Calculated properties

compound  symmetry  case  method  remark  volume per atom [Å3/atom]  experiment
Ni5FeCo4  P4/mmm, no. 123  -  SOGGA  -  10.6  -
ZrGe2  P6222  -  r²SCAN  -  18.1  ZrGe2 (Cmcm): volume 17.78 Å³/atom (diffraction)
CsCl-type TlBr  Pm-3m  -  PET-MAD-S 1.6 (machine-learned potential)  -  32.2  volume 31.52 Å³/atom (diffraction)
WRh2Al  P4/mmm  +2% biaxial strain in the (100) plane  GGA-PBEsol  -  14.3  -
La3Si2C2  I4/mmm  -  SevenNet-l3i5 (machine-learned potential)  -  21.2  -
CoNi5O8  F-43m, no. 216  +1% biaxial strain in the (111) plane  GGA-PBEsol  doubtful  9.4  -
InGa2BP4  Imm2, no. 44  -  PET-OMAD-S (machine-learned potential)  -  19.0  -
VWMoMn  P42/mmc, no. 131  -  OFR2  -  13.7  -
Pt2Co5Ni3  P3m1, no. 156  -  PET-OMat-S (machine-learned potential)  -  12.1  -
SnHgZn2Te2Se2  P1, no. 1  -  HSE  -  29.6  -
ICl3  P-1  at 1.5 GPa  r²SCAN+D3(BJ)  -  27.1  ICl3 (P-1) at ambient pressure: volume 30.47 Å³/atom (diffraction)
C2N4O4Te3  C2/c, no. 15  +1% uniaxial strain along [100]  HSE06+D3  -  18.9  -